Computed values

Calculations on cubic SbTi$_{3}$ with PW91 yield a DOS within ~0.2 eV of E$_{F}$ of 1.624 states/eV per atom.

With DFT (PBEsol), we obtain for CaO (calcium oxide) an average volume per atom of 13.6 A^3/atom. Measurements on it find a volume of 13.92 Å³/atom (298 K, diffraction).

Calculations on Li$_{2}$CaGeO$_{4}$ (lithium calcium germanate) in I$\bar{4}$2m, no. 121 with DFT (PBEsol) yield an average volume per atom of 10.8 A^3/atom. Experiment gives Li2CaGeO4 (I-42m) a volume of 10.89 Å³/atom (diffraction).

With DFT (LDA), we obtain for SrCd$_{2}$As$_{2}$ (strontium cadmium arsenide) in P$\bar{3}$m1, no. 164 (on the lattice of BaCd2As2) a computed band gap of 0.00 eV.

Calculations on rock salt strontium sulfide in Fm$\bar{3}$m, no. 225 (at 6 GPa) with DFT (r2SCAN) yield an average volume per atom of 25.2 A^3/atom. Measurements on SrS (Fm-3m) at ambient pressure find a volume of 27.27 Å³/atom (diffraction).

With PET-OMAD-S (machine-learned potential), we obtain for intermetallic Ta$_{2}$RuPt in I4/mmm, no. 139 an average volume per atom of 15.7 A^3/atom.

Calculations on intermetallic RuPd in P4/mmm, no. 123 with DFT (PBE) yield a DOS within ~0.4 eV of E$_{F}$ of 1.488 states/eV per atom.

With GW (G0W0 from PBEsol), we obtain for cristobalite-type BAsO4 in I-4 (+1.5% biaxial strain in the (001) plane, other dimensions held) a computed band gap of 7.66 eV.

Calculations on 2H-silver indium oxide with HSE06@PBE yield a computed band gap of 1.55 eV. Experiment gives AgInO2 (α, delafossite, R-3m) a band gap of 1.92 eV.

With DFT (LDA), we obtain for NiAs-type CuSn an average volume per atom of 17.8 A^3/atom. Experimentally, CuSn (P63/mmc) has a volume of 19.33 Å³/atom (diffraction).

With DFT (PBE), we obtain for fluorite-type AuGa$_{2}$ (+3% uniaxial strain along [001], other dimensions held) a DOS within ~0.2 eV of E$_{F}$ of 0.339 states/eV per atom, an average Fermi velocity of 10.94 10⁵ m/s, an elastic strain energy of 3.242 meV per atom and a uniaxial stress σ (positive in tension) of 2.280 GPa.

Calculations on AgCuAl2 in P-6m2 with vdW-DF-C09 yield an E$_{f}$ of -0.08 eV per atom.